DFT results

## ordered Mg0.25Hg0.25Zn0.5Te0.25Se0.75 (Cm)
HSE06 results
volume per atom: 26.8 A^3/atom

## RaCuB2O5 (C2), Al_Cu center, 20% Al
TASK results
total spin magnetic moment of the cell: 3 Bohr magnetons
largest local magnetic moment (spin contribution): 0.585 Bohr magnetons

## Au5In (P2/m)
r2SCAN results
formation enthalpy: -0.09 eV atom⁻¹

## Fr4RbBr5 (Immm), (010) surface, 3.6 Å film
PBEsol results
IP: 5.51 eV

## NiCu3, (001) film, about 13 Å thick ({10-10} on the underlying hexagonal axes), with In for the outermost Cu
HSEsol results
calculated bandgap energy: 0.00 eV

## BaPdInSn2(100) surface (I4mm), 7.3 Å film
HISS results
calculated bandgap energy: 0.00 eV

## SrMg6In6 (C2/m), V_Mg[0] center (site 2 of 3), 26-atom cell
TM results
density of states within about 0.4 eV of the Fermi energy: 0.436 states/eV per atom

## Cu2HfS3 (C2/m), (110) surface, 7.2 Å film
PBEsol results
electron affinity (EA): 4.34 eV

## GaAl3BAs5(11-20) surface (R3m), 5.8 Å film
r²SCAN+D4 results
surface energy γ: 0.84 J m⁻²

## Sr2AgBi (Fm-3m), (110) surface, 8.4 Å film
PBEsol results
work function Φ: 3.01 eV

## ordered Ba1.5Sr0.5SnO4 (Amm2)
r2SCAN results
remark: doubtful
directionally averaged hole effective mass (harmonic mean): 1.502 m_0

## CaMgGa2 (Fm-3m), Mn_Mg center, 1 in 8
r2SCAN results
ΔE_sub: 0.47 eV

## ScRhAu2(100) surface (I-4m2), 6.1 Å film
PBEsol+DMFT results
maximum long-time d-shell magnetic moment in the paramagnetic phase: 0.090 Bohr magnetons
instantaneous d-shell moment (maximum over sites): 1.142 Bohr magnetons
mass enhancement m*/m: 1.078

## GeSi5C5Sn (P3), B substituting for C (site 2 of 3), 1 in 30
PBEsol results
remark: doubtful: the moment doesn't fit the electron count, so bands are partly filled on this k-mesh
total spin magnetic moment of the cell: 0.554 Bohr magnetons
largest local magnetic moment (spin contribution): 0.072 Bohr magnetons

## CdSiN2 (Pna21)
LDA results
remark: doubtful: it includes the strain energy of another functional's geometry
formation enthalpy: -0.86 eV atom⁻¹

## Y3Pt4Ge4 (C2/m), neutral Y interstitial, 33-atom cell
vdW-DF2 results
density of states within about 0.4 eV of the Fermi energy: 0.396 states/eV per atom

## Au6Ag5Sn (C2/m), (010) surface, 13.1 Å film
HSE06 results
density of states within about 0.2 eV of the Fermi energy: 0.229 states/eV per atom

## Hf2MoFe3 (R-3m), Mo_Hf[0] center, 24-atom cell, from the pure elements
PBEsol results
remark: not the ground state
formation energy E_f: 1.20 eV

## Ca4PtAu (P4/mmm)
HSE06 results
calculated bandgap energy: 0.00 eV

## K2MnI5(100) surface (I4mm), 4.2 Å film
TM results
remark: doubtful: it includes the strain energy of another functional's geometry
surface energy γ: 0.13 J m⁻²

## LaCo2Ga5(100) surface (Immm), 6.0 Å film
r²SCAN+rVV10 results
density of states within about 0.2 eV of the Fermi energy: 0.817 states/eV per atom

## Ca2AgAl7 (C222), Sn substituting for Al (site 4 of 5), 1 in 21
HSE06 results
ΔE_sub: 0.13 eV

## ordered Hf0.5Ti0.5SSe, Ta_Hf center in a sheet, 1 in 6
PBEsol results
remark: doubtful
work function Φ: 5.31 eV

## CaMg2PBi(11-20) surface (P3m1), 6.7 Å film
HISS results
calculated smallest direct gap: 1.399 eV

## ordered TlBr0.8I0.2(110) surface (C2/m), 8.9 Å film
mBEEF results
electron affinity (EA): 2.67 eV

## MnSn2SbO8 (Cmmm)
PBEsol+DMFT results
maximum long-time d-shell magnetic moment in the paramagnetic phase: 3.923 Bohr magnetons
instantaneous d-shell moment (maximum over sites): 3.995 Bohr magnetons

## MgSc2Ge2(101) surface (P4/mbm), 12.0 Å film
HSE06 results
calculated bandgap energy: 0.00 eV

## Sc3RuCo2Sn3 (P-62m), (10-10) surface, 12.8 Å film
vdW-DF2 results
remark: doubtful: it includes the strain energy of another functional's geometry
surface energy γ: 1.04 J m⁻²

## 14H polytype of lead(II) iodide, sheet, 2 layers
HSE06 results
calculated smallest direct gap: 3.215 eV
measured: PbI2 (R-3m): band gap 2.8 eV (film, 2 layers, scanning tunnelling spectroscopy)

## CaCdV2O7 (C2)
HSE06 results
electron effective mass: 1.86 m_0

## CaZnIn (Pnma), neutral Ca vacancy, 24-atom cell, from the pure elements
HSE06 results
remark: doubtful: it includes the strain energy of another functional's geometry
formation energy E_f: 2.29 eV

## TiSi2-type RuAl2, Pb_Ru center, 1 in 8
HSE06 results
remark: doubtful: it includes the strain energy of another functional's geometry
ΔE_sub: 7.24 eV